HfSi4Ta2Zr [Pmm2], +2% biaxial strain parallel to (001)
functional: r²SCAN
cell parameter a: 3.102 angstrom
cell parameter along the b axis: 8.677 angstrom
length of lattice vector c: 5.097 angstrom
crystal density: 9.005 g/cm3
avg. NN distance rNN: 2.744 angstrom
shortest Hf–neighbor distance in the first coordination shell: 2.841 angstrom

Li6Hf2O7 [C2/c], -1.5% biaxial strain in the (001) plane
functional: PBE
cell parameter a: 10.27 angstrom
cell parameter along the b axis: 5.890 angstrom
length of lattice vector c: 10.26 angstrom
crystal density: 5.554 g/cm3
avg. NN distance rNN: 1.989 angstrom
shortest Li–neighbor distance in the first coordination shell: 1.935 angstrom
experiment: Li6Hf2O7 (C2/c): a = 10.416, b = 5.968, c = 10.159 Å (powder X-ray diffraction, on the paper's own axes)

FeO3P [R3m]
functional: PBEsol
cell parameter a: 5.434 angstrom
length of lattice vector c: 7.356 angstrom
crystal density: 3.571 g/cm3
avg. NN distance rNN: 1.706 angstrom

marcasite-type RuTe2
functional: PBEsol
cell parameter a: 5.266 angstrom
cell parameter along the b axis: 6.382 angstrom
length of lattice vector c: 4.016 angstrom
crystal density: 8.766 g/cm3
avg. NN distance rNN: 2.611 angstrom
experiment: a = 5.292, b = 6.404, c = 4.012 Å (on the paper's own axes); RuTe2 (pyrite, Pa-3): density = 9.066 g/cm³

ScAlO3 [C2/c], at 4 GPa
functional: r²SCAN
cell parameter a: 8.733 angstrom
cell parameter along the b axis: 5.113 angstrom
length of lattice vector c: 5.055 angstrom
crystal density: 4.308 g/cm3
avg. NN distance rNN: 1.897 angstrom
shortest Al–neighbor distance in the first coordination shell: 1.859 angstrom
experiment: ScAlO3 (perovskite, Pnma) at ambient pressure: density = 4.28 g/cm³

Sn3GeO4 [C2/m], at 6 GPa
functional: rev-vdW-DF2
cell parameter a: 22.58 angstrom
cell parameter along the b axis: 4.459 angstrom
length of lattice vector c: 4.914 angstrom
crystal density: 6.776 g/cm3
avg. NN distance rNN: 2.068 angstrom
shortest Ge–neighbor distance in the first coordination shell: 1.911 angstrom

CoCu4IrMoW [Amm2], +1% biaxial strain parallel to (001)
functional: r²SCAN
cell parameter a: 4.309 angstrom
cell parameter along the b axis: 5.264 angstrom
length of lattice vector c: 9.192 angstrom
crystal density: 12.51 g/cm3
avg. NN distance rNN: 2.502 angstrom
shortest Mo–neighbor distance in the first coordination shell: 2.492 angstrom

HfN5V2Zr2 [R-3m]
functional: PBEsol
cell parameter a: 3.115 angstrom
length of lattice vector c: 37.12 angstrom
crystal density: 8.513 g/cm3
avg. NN distance rNN: 2.157 angstrom

Mn2Sb2Sr [P-3m1]
functional: PBEsol
remark: not the ground state; doubtful
cell parameter a: 4.237 angstrom
experiment: a = 4.589, c = 7.753 Å (trigonal CaAl2Si2-type, 300 K, hexagonal setting, powder XRD)

Mg2O10Sn3Ti [Cm], +2.25% biaxial strain parallel to (001)
functional: LDA
cell parameter a: 10.36 angstrom
cell parameter along the b axis: 3.953 angstrom
length of lattice vector c: 9.952 angstrom
crystal density: 4.994 g/cm3
avg. NN distance rNN: 1.988 angstrom
shortest O–neighbor distance in the first coordination shell: 1.851 angstrom

LaPrZn6Si4 [P6/mmm], +1.2% biaxial strain in the (0001) plane
functional: PBEsol
cell parameter a: 5.525 angstrom
length of lattice vector c: 7.944 angstrom
crystal density: 6.202 g/cm3
avg. NN distance rNN: 2.651 angstrom
shortest Zn–neighbor distance in the first coordination shell: 2.541 angstrom
maximum distance from Zn to its first-shell neighbors: 2.763 angstrom

Ga4GeTe7 [P-3m1], under uniaxial strain of -2% in the [1-100] direction
functional: rev-vdW-DF2
cell parameter a: 4.059 angstrom
length of lattice vector c: 22.31 angstrom
crystal density: 6.436 g/cm3
avg. NN distance rNN: 2.793 angstrom
shortest Ga–neighbor distance in the first coordination shell: 2.727 angstrom
maximum distance from Ga to its first-shell neighbors: 3.142 angstrom

Cd2SSe [R3m], +1.5% biaxial strain in the (0001) plane
functional: PBEsol
cell parameter a: 4.276 angstrom
length of lattice vector c: 20.40 angstrom
crystal density: 5.181 g/cm3
avg. NN distance rNN: 2.565 angstrom
shortest S–neighbor distance in the first coordination shell: 2.531 angstrom
maximum distance from S to its first-shell neighbors: 2.572 angstrom

Cr5N6Ta [Cm], ISPIN = 1
functional: PBE
cell parameter a: 7.087 angstrom
cell parameter along the b axis: 2.743 angstrom
length of lattice vector c: 10.91 angstrom
crystal density: 8.420 g/cm3
avg. NN distance rNN: 2.011 angstrom

Ga3InSe3Te [P3m1]
functional: PBE+D3(BJ)
cell parameter a: 3.900 angstrom
length of lattice vector c: 16.39 angstrom
crystal density: 5.293 g/cm3
avg. NN distance rNN: 2.545 angstrom
shortest Te–neighbor distance in the first coordination shell: 2.781 angstrom
maximum distance from Te to its first-shell neighbors: 2.781 angstrom

InN3Sc2 [P-3m1], under uniaxial strain of -2% in the [0001] direction
functional: r²SCAN
cell parameter a: 3.245 angstrom
length of lattice vector c: 7.664 angstrom
crystal density: 5.862 g/cm3
avg. NN distance rNN: 2.252 angstrom
shortest Sc–neighbor distance in the first coordination shell: 2.235 angstrom
maximum distance from Sc to its first-shell neighbors: 2.264 angstrom